Calculated properties

r2SCAN+rVV10+SOC gives Ge incorporated on the Bi sublattice (Ge_Bi) in CsLiTlBi (#160) (1 in 8) (remark: doubtful: it includes the strain energy of another functional's geometry) a substitutional energy of 1.13 eV.

In the lab, CsPbCO3F (P-6m2) shows a band gap of 4.15 eV. r2SCAN0 predicts that CsPbCO3F (#187) has a computed largest eigenvalue gap in the neighborhood of the Fermi level of 5.806 eV and a computed HOMO-LUMO energy gap ΔE_HL of 5.806 eV.

r2SCAN predicts that Ni substituting for Cd in Ag2CdSiS4 (Pmn21) (1 in 4) has a total magnetic moment per cell of 2 μB and a largest local spin magnetic moment μ_spin of 1.431 μB.

PBEsol predicts that SrCaAg3 (#63) has a V/N of 25.7 Å3/atom.

GAM predicts that the Fe4IrAl5(110) surface (#123) (8.2 Å film) has a near-Fermi-level density of states (DOS, window half-width ≈ 0.2 eV) of 0.880 states/eV per atom, a near-E_F spin polarization of -50.99 % and a largest local spin magnetic moment μ_spin of 2.497 μB.

r2SCAN+rVV10 predicts that PbSnTe2 (Amm2) has a lattice parameter a of 4.610 Å, a b-axis length of 4.531 Å and a lattice parameter c of 12.56 Å.

r2SCAN gives the (110) surface of Hf4MoPd3 (P4/mmm) (11.5 Å film) a computed band-gap energy of 0.00 eV.

HSE06 gives the InGaO2(11-20) surface (#166) (9.0 Å film) a CBM depth below vacuum of 4.05 eV.

PBEsol gives a (100) film of Sr4Sb2N (about 10 Å thick (on the ordered crystal's own axes), with Bi for the outermost Sb) a nearest-neighbor distance averaged over all atoms of 2.797 Å, a thickness d from the bottommost to the topmost atom of 7.989 Å and a nearest-neighbor distance between a substituted site and the rest of the film of 3.359 Å.

HSE06 gives the IrCo4Ni3(11-20) surface (#156) (5.1 Å film) a computed band-gap energy of 0.00 eV.

MVS gives HfSn3S4Se4 (#156) a computed largest eigenvalue gap in the neighborhood of the Fermi level of 1.368 eV and a computed HOMO-LUMO energy gap ΔE_HL of 1.368 eV.

r2SCAN+rVV10 predicts that the Ru2CoCuAl2(101) surface (#123) (8.3 Å film) has a surface energy σ of 2.86 J/m2.

HSE06 gives Re incorporated on the Mo sublattice (Re_Mo) in NbMoGe4 (#12) (1 in 6) a near-Fermi-level density of states (DOS, window half-width ≈ 0.4 eV) of 0.255 states/eV per atom.

HSE06 gives the Nb2Te3(010) surface (#12) (5.5 Å film) (remark: doubtful: it includes the strain energy of another functional's geometry) a surface energy σ of 0.75 J/m2.

r2SCAN+rVV10 predicts that Si incorporated on the C sublattice (Si_C) (site 1 of 2) in TaNb2C3 (#12) (1 in 18) has a substitutional energy of 3.54 eV.

r2SCAN predicts that ScU3Co6Ge2 (P3m1) (remark: doubtful) has a V/N of 14.4 Å3/atom.

r2SCAN+D3(BJ) gives a sheet of Bi5SbS4Te5 (Cm) (1 layer) a cleavage energy of 0.29 J/m2.

MEAM (force field) predicts that MnCoFe6Ni16 (#65) has a Voigt–Reuss–Hill shear modulus of 80.34 GPa, a modulus of elasticity (Hill average) of 210.4 GPa, a highest Γ-point phonon frequency of the simulation cell of 299.7 cm^-1, a mixing energy relative to MnFe3Ni8 and CoFe3Ni8 in the Fmmm structure of 0.063 meV/atom, a Voigt-Reuss-Hill Poisson ratio ν_VRH of 0.309 and a longitudinal wave speed c_L in a polycrystal of 5.851 km/s.

WC predicts that the LaPtAuGa2(110) surface (#129) (8.7 Å film) (remark: doubtful: it includes the strain energy of another functional's geometry) has a surface energy σ of 1.32 J/m2.

r2SCAN gives the ScIrSn(10-10) surface (#189) (6.5 Å film) a nearest-neighbor distance averaged over all atoms of 2.702 Å, a height difference between the highest and lowest nuclei in the film of 4.875 Å and a shortest interatomic distance of 2.658 Å.

r2SCAN predicts that the Fe2PtPdNi2(110) surface (#123) (5.6 Å film) has a near-Fermi-level density of states (DOS, window half-width ≈ 0.2 eV) of 0.835 states/eV per atom and a largest local spin magnetic moment μ_spin of 3.345 μB.

MS-B86bl predicts that the (001) face of K2NiF4-type potassium tetrafluorocobaltate(II) (19.6 Å film) has a vacuum work function of 2.40 eV.

PET-OMat-S (machine-learned potential) gives Sc2SnS4 (#123) a formation enthalpy of -1.24 eV/atom.

r2SCAN gives N incorporated on the O sublattice (N_O) (next to 1 Hf and 2 V) in V4HfTiO10 (#38) (1 in 30) a substitutional energy of 3.25 eV.